Compound; Space group; Method; Remark; Result; experiment
ordered Mg₀.₅Cd₀.₂₅Zn₀.₂₅O; No. 115; MACE-MPA-0 (machine-learned potential); -; "single-crystal elastic constant C44 51.15 GPa; ν (Hill average) 0.348; v_L (polycrystal) 5.787 km s⁻¹; transverse sound velocity v_t of the polycrystalline aggregate 2.795 km s⁻¹; Debye temperature from elastic wave velocities 394.8 K"; -
Ni₆Ga₄AlSn; No. 139; MACE-MPA-0 (machine-learned potential); -; "single-crystal elastic constant C44 53.01 GPa; ν (Hill average) 0.412; v_L (polycrystal) 4.720 km s⁻¹; transverse sound velocity v_t of the polycrystalline aggregate 1.825 km s⁻¹; Debye temperature from elastic wave velocities 262.4 K"; -
Cu₃NbS₃Se; No. 160; PET-MAD-S 1.6 (machine-learned potential); -; "single-crystal elastic constant C44 32.02 GPa; ν (Hill average) 0.240; v_L (polycrystal) 4.006 km s⁻¹; transverse sound velocity v_t of the polycrystalline aggregate 2.344 km s⁻¹; Debye temperature from elastic wave velocities 279.5 K"; -
Zr₂Ti₂PbSb; No. 107; PET-OMAD-S (machine-learned potential); -; "single-crystal elastic constant C44 38.22 GPa; ν (Hill average) 0.346; v_L (polycrystal) 4.406 km s⁻¹; transverse sound velocity v_t of the polycrystalline aggregate 2.140 km s⁻¹; Debye temperature from elastic wave velocities 261.6 K"; -
SrGaScS₄; No. 125; MACE-MPA-0 (machine-learned potential); -; "single-crystal elastic constant C44 7.17 GPa; ν (Hill average) 0.307; v_L (polycrystal) 3.651 km s⁻¹; transverse sound velocity v_t of the polycrystalline aggregate 1.925 km s⁻¹; Debye temperature from elastic wave velocities 217.2 K"; -
La2PtMgN; P4/mmm; PET-OMat-S (machine-learned potential); -; "single-crystal elastic constant C44 40.97 GPa; ν (Hill average) 0.292; v_L (polycrystal) 4.125 km s⁻¹; transverse sound velocity v_t of the polycrystalline aggregate 2.235 km s⁻¹; Debye temperature from elastic wave velocities 266.5 K"; -
CaMgAg; No. 107; PET-OMat-S (machine-learned potential); -; "single-crystal elastic constant C44 22.59 GPa; ν (Hill average) 0.304; v_L (polycrystal) 4.060 km s⁻¹; transverse sound velocity v_t of the polycrystalline aggregate 2.154 km s⁻¹; Debye temperature from elastic wave velocities 245.8 K"; -
Ti₄Ru; No. 87; PET-MAD-S 1.6 (machine-learned potential); -; "single-crystal elastic constant C44 60.15 GPa; ν (Hill average) 0.307; v_L (polycrystal) 5.917 km s⁻¹; transverse sound velocity v_t of the polycrystalline aggregate 3.124 km s⁻¹; Debye temperature from elastic wave velocities 410.1 K"; -
Y2Co2Te; P-6m2; r2SCAN meta-GGA; doubtful; "single-crystal elastic constant C44 41.87 GPa; ν (Hill average) 0.292; v_L (polycrystal) 4.653 km s⁻¹; transverse sound velocity v_t of the polycrystalline aggregate 2.522 km s⁻¹; Debye temperature from elastic wave velocities 297.2 K"; -
Ca₈Cu₃Ag; No. 89; PET-MAD-S 1.6 (machine-learned potential); -; "single-crystal elastic constant C44 10.68 GPa; ν (Hill average) 0.307; v_L (polycrystal) 4.051 km s⁻¹; transverse sound velocity v_t of the polycrystalline aggregate 2.136 km s⁻¹; Debye temperature from elastic wave velocities 230.6 K"; -
Mg₄AlSn; No. 123; PET-OMAD-S (machine-learned potential); -; "single-crystal elastic constant C44 24.01 GPa; ν (Hill average) 0.283; v_L (polycrystal) 4.952 km s⁻¹; transverse sound velocity v_t of the polycrystalline aggregate 2.723 km s⁻¹; Debye temperature from elastic wave velocities 309.9 K"; -
strontium sulfate; No. 141; PET-OMAD-S (machine-learned potential); -; "single-crystal elastic constant C44 28.67 GPa; ν (Hill average) 0.358; v_L (polycrystal) 5.055 km s⁻¹; transverse sound velocity v_t of the polycrystalline aggregate 2.378 km s⁻¹; Debye temperature from elastic wave velocities 331.4 K"; SrSO4 (celestite, Pnma): Poisson's ratio = 0.38 (isotropic polycrystalline average), longitudinal speed of sound = 5280 m/s, or 5.28 km/s, transverse speed of sound = 2.33 km/s (isotropic polycrystal average)
BaAgGaGe₂; No. 119; PET-MAD-S 1.6 (machine-learned potential); -; "single-crystal elastic constant C44 34.17 GPa; ν (Hill average) 0.299; v_L (polycrystal) 3.633 km s⁻¹; transverse sound velocity v_t of the polycrystalline aggregate 1.944 km s⁻¹; Debye temperature from elastic wave velocities 228.0 K"; -
NbPtSi; No. 129; MACE-MPA-0 (machine-learned potential); -; "single-crystal elastic constant C44 78.83 GPa; ν (Hill average) 0.350; v_L (polycrystal) 5.383 km s⁻¹; transverse sound velocity v_t of the polycrystalline aggregate 2.584 km s⁻¹; Debye temperature from elastic wave velocities 346.0 K"; -
half-Heusler HfRhBi; -; DFT-LDA; -; "single-crystal elastic constant C44 56.51 GPa; ν (Hill average) 0.331; v_L (polycrystal) 4.165 km s⁻¹; transverse sound velocity v_t of the polycrystalline aggregate 2.095 km s⁻¹; Debye temperature from elastic wave velocities 254.9 K"; -
VZn₃; No. 221; DFT (PBEsol); -; "single-crystal elastic constant C44 98.89 GPa; ν (Hill average) 0.265; v_L (polycrystal) 5.530 km s⁻¹; transverse sound velocity v_t of the polycrystalline aggregate 3.128 km s⁻¹; Debye temperature from elastic wave velocities 436.6 K"; -
ordered In₀.₂Al₀.₈P₀.₆As₀.₄; No. 160; PET-OMAD-S+D3(BJ) (machine-learned potential); -; "single-crystal elastic constant C44 31.20 GPa; ν (Hill average) 0.299; estimated Vickers hardness (empirical correlation) 5.451 GPa; v_L (polycrystal) 5.953 km s⁻¹; transverse sound velocity v_t of the polycrystalline aggregate 3.188 km s⁻¹; Debye temperature from elastic wave velocities 379.7 K"; -
SrPtO₃; No. 186; PET-MAD-S 1.6 (machine-learned potential); -; "single-crystal elastic constant C44 5.40 GPa; ν (Hill average) 0.349"; -
SrLi2O2; I41/amd; SevenNet-l3i5 (machine-learned potential); -; "single-crystal elastic constant C44 38.72 GPa; ν (Hill average) 0.265; v_L (polycrystal) 6.031 km s⁻¹; transverse sound velocity v_t of the polycrystalline aggregate 3.411 km s⁻¹; Debye temperature from elastic wave velocities 468.7 K"; -
BaCuAl3; I4mm; PET-OMat-S (machine-learned potential); -; "single-crystal elastic constant C44 46.20 GPa; ν (Hill average) 0.251; v_L (polycrystal) 4.721 km s⁻¹; transverse sound velocity v_t of the polycrystalline aggregate 2.723 km s⁻¹; Debye temperature from elastic wave velocities 320.2 K"; -
ordered HgS₀.₂₅Se₀.₅Te₀.₂₅; No. 160; PET-OMat-S (machine-learned potential); -; "single-crystal elastic constant C44 11.79 GPa; ν (Hill average) 0.345; v_L (polycrystal) 2.794 km s⁻¹; transverse sound velocity v_t of the polycrystalline aggregate 1.358 km s⁻¹; Debye temperature from elastic wave velocities 144.1 K"; -
Ta₅MoSi₂; No. 115; PET-MAD-S 1.6 (machine-learned potential); -; "single-crystal elastic constant C44 89.44 GPa; ν (Hill average) 0.268; v_L (polycrystal) 4.828 km s⁻¹; transverse sound velocity v_t of the polycrystalline aggregate 2.718 km s⁻¹; Debye temperature from elastic wave velocities 355.9 K"; -
ScInS2; R-3m; MACE-MPA-0+D3(BJ) (machine-learned potential); -; "single-crystal elastic constant C44 22.87 GPa; ν (Hill average) 0.250; v_L (polycrystal) 4.478 km s⁻¹; transverse sound velocity v_t of the polycrystalline aggregate 2.585 km s⁻¹; Debye temperature from elastic wave velocities 306.0 K"; -
Hf₄CuGeC₂; No. 187; DFT (PBEsol); -; "single-crystal elastic constant C44 13.94 GPa; ν (Hill average) 0.373"; -
fcc platinum; -; DFT (PBEsol); -; "single-crystal elastic constant C44 77.91 GPa; ν (Hill average) 0.395; v_L (polycrystal) 4.180 km s⁻¹; transverse sound velocity v_t of the polycrystalline aggregate 1.742 km s⁻¹; Debye temperature from elastic wave velocities 237.8 K"; C44 = 76.5 GPa (single crystal, 300 K), Poisson's ratio = 0.377 (293 K), longitudinal speed of sound = 3.96 km/s (298 K), transverse speed of sound = 1730 m/s (293 K), Debye temperature = 240 K (fcc)
ordered Mg₀.₃₇₅Zn₀.₆₂₅S₀.₆₂₅Se₀.₃₇₅; No. 156; PET-OMat-S+D3(BJ) (machine-learned potential); -; "single-crystal elastic constant C44 20.54 GPa; ν (Hill average) 0.330; v_L (polycrystal) 5.029 km s⁻¹; transverse sound velocity v_t of the polycrystalline aggregate 2.533 km s⁻¹; Debye temperature from elastic wave velocities 303.2 K"; -
CdZn₂Se₂Te; No. 156; PET-OMat-S+D3(BJ) (machine-learned potential); -; "single-crystal elastic constant C44 15.15 GPa; ν (Hill average) 0.336; v_L (polycrystal) 3.681 km s⁻¹; transverse sound velocity v_t of the polycrystalline aggregate 1.831 km s⁻¹; Debye temperature from elastic wave velocities 205.5 K"; -
Cd2SnSiAs4; I-42m; HSE06 hybrid DFT; -; "single-crystal elastic constant C44 38.14 GPa; ν (Hill average) 0.289; v_L (polycrystal) 4.344 km s⁻¹; transverse sound velocity v_t of the polycrystalline aggregate 2.365 km s⁻¹; Debye temperature from elastic wave velocities 264.8 K"; -
In₅GaP₆; No. 156; PET-MAD-S 1.6 (machine-learned potential); -; "single-crystal elastic constant C44 27.44 GPa; ν (Hill average) 0.289; estimated Vickers hardness (empirical correlation) 4.946 GPa; v_L (polycrystal) 4.883 km s⁻¹; transverse sound velocity v_t of the polycrystalline aggregate 2.660 km s⁻¹; Debye temperature from elastic wave velocities 302.9 K"; -
SrGaAlTe₄; No. 125; PET-OMat-S+D3(BJ) (machine-learned potential); -; "single-crystal elastic constant C44 18.51 GPa; ν (Hill average) 0.245; v_L (polycrystal) 3.100 km s⁻¹; transverse sound velocity v_t of the polycrystalline aggregate 1.801 km s⁻¹; Debye temperature from elastic wave velocities 187.8 K"; -
In₂NiCu; No. 123; PET-OMat-S (machine-learned potential); -; "single-crystal elastic constant C44 38.81 GPa; ν (Hill average) 0.386; v_L (polycrystal) 3.753 km s⁻¹; transverse sound velocity v_t of the polycrystalline aggregate 1.619 km s⁻¹; Debye temperature from elastic wave velocities 214.8 K"; -
NiAlAs; F-43m; DFT (PBEsol); -; "single-crystal elastic constant C44 56.93 GPa; ν (Hill average) 0.342; v_L (polycrystal) 5.588 km s⁻¹; transverse sound velocity v_t of the polycrystalline aggregate 2.741 km s⁻¹; Debye temperature from elastic wave velocities 373.6 K"; -